{"formula": "lithium metaarsenite (LiAsO₂)", "sg": "P4mm, #99", "xc": "rev-vdW-DF2", "remark": "doubtful", "directionally averaged hole effective mass (harmonic mean) [m0]": 1.125}
{"formula": "yttrium orthotantalate (YTaO₄)", "sg": "I4̄m2, #119", "xc": "PBE", "remark": "without LO-TO splitting", "highest Γ-point phonon frequency [cm^-1]": 688, "experiment": "YTaO4 (C2/c): highest zone-centre phonon = 825 cm⁻¹ (powder, Raman at room temperature)"}
{"formula": "Br₈HfTi", "sg": "P2, #3", "xc": "PET-MAD-S 1.6+D3(BJ) (machine-learned potential)", "B_0 [GPa]": 13}
{"formula": "CdMnS₂", "sg": "Cm, #8", "case": "uniaxial strain ∥ [100]: +2.4%, transverse dimensions constant", "xc": "PBEsol", "net magnetization [μB/atom]": 1.2}
{"formula": "Cd₂SeTe", "sg": "P3m1, #156", "xc": "PET-OMat-S (machine-learned potential)", "formation energy from the elements [eV per atom]": -0.5}
{"formula": "CaPb2Sb2", "sg": "P-3m1", "xc": "PBE", "remark": "doubtful", "density of states within about 0.2 eV of the Fermi energy [states/eV per atom]": 0.257}
{"formula": "Na2LiAs3S6", "sg": "P2/m", "xc": "PET-MAD-S 1.6 (machine-learned potential)", "lowest zone-center optical phonon frequency (negative if imaginary) [cm^-1]": -362.4}
{"formula": "Ag₃Cu₃Sn₂", "sg": "Amm2, #38", "case": "(001) in-plane biaxial strain of -1.6%", "xc": "PBEsol", "lattice parameter a [Å]": 4.385, "unit cell dimension b [Å]": 5.698, "cell parameter along the c axis [Å]": 10.27, "crystal density [g/cm3]": 9.730, "⟨d_NN⟩ [Å]": 2.705, "shortest center-to-vertex distance in the Ag coordination polyhedron [Å]": 2.728}